Computed values

SiO₂ (silica) (C2), Sb substituting for Si (site 4 of 4), doped with 5% antimony by DD-RSH-CAM (remark: doubtful) → calculated maximum gap around the Fermi energy 5.716 eV [measured: undoped SiO2 (phase not stated): band gap 9.0 eV (indirect)]
AuPd₈Fe₂, film with its surfaces parallel to the (001) planes, thickness: approx. 12 Å, indexing: ordered cell, substitution: Pt for outermost Pd by r2SCAN meta-GGA → work function 4.9 eV
(001)-oriented Nb₂Cu₃O₈ surface (P-1), film thickness 17.3 Å by r2SCAN meta-GGA (remark: not the ground state) → largest single-site spin moment (m_max) 0.682 μ_B
ZnTe (zinc telluride) (P-3m1) by DD-r²SCANH → calculated maximum gap around the Fermi energy 2.064 eV, calculated energy of the lowest unoccupied state relative to the highest occupied state 2.064 eV [measured: ZnTe (F-43m): band gap 2.26 eV]
RuSr₃NaO₆ (R-3c), Mn substituting for Ru, 1 out of 4 by r2SCAN meta-GGA (remark: not the ground state) → a-axis lattice constant 9.598 Å, lattice constant c 11.48 Å, doped-site bond distance d_avg, averaged over the 6 nearest neighbours 1.946 Å, volumetric strain based on volume per atom -0.950 %
1T-NbS2 (P-3m1) by DFT-LDA → N(E) within ~0.4 eV of EF 0.553 states/eV per atom
SrGe₂ (strontium digermanide) (R-3m), As substituting for Ge (site 1 of 2), 1 out of 16 by r2SCAN meta-GGA → a-axis lattice constant 4.125 Å, lattice constant c 31.83 Å, doped-site bond distance d_avg, averaged over the 3 nearest neighbours 2.652 Å, volumetric strain based on volume per atom 0.205 %
W₂V₂B₃C (Cm) by r2SCAN meta-GGA → N(E) within ~0.4 eV of EF 0.447 states/eV per atom
AlB₂N₃, isolated sheet by WC → ionization potential (IP) 5.5 eV
Ta₄PtSnS₁₂ (P-1) by AM05 (remark: doubtful: it includes the strain energy of another functional's geometry) → mixing enthalpy with respect to C2/m PtTa₂S₆ and C2/m SnTa₂S₆ 14.73 meV per atom
AlInPSb (Cm), neutral Al vacancy (site 3 of 4), supercell size: 32 atoms, reference: pure elements by DFT-LDA (remark: doubtful: it includes the strain energy of another functional's geometry) → defect formation energy 2.7 eV
Mo₃NbTi₄C₄ (R3m), neutral Mo-on-Ti antisite defect (site 1 of 2), supercell size: 24 atoms, reference: pure elements by PET-OMAD-S (machine-learned potential) → defect formation energy 1.1 eV
(100)-oriented ReCaBa₂O₆ surface (I4/m), film thickness 8.8 Å by DFT (PBEsol) → N(E) within ~0.2 eV of EF 0.473 states/eV per atom
LiBaBi (P63/mmc) by r2SCAN meta-GGA → ΔEf -1.0 eV/atom
Pt₂Sn₂S₇Te (Cm), neutral Te-on-Sn antisite defect (next to 5 S and 1 Te), supercell size: 24 atoms by HSE06 hybrid DFT → calculated maximum gap around the Fermi energy 0.679 eV, calculated energy of the lowest unoccupied state relative to the highest occupied state 0.679 eV
GaTi₃Zr₃Sb₂ (P-62m) by MACE-MPA-0 (machine-learned potential) → incompressibility 118 GPa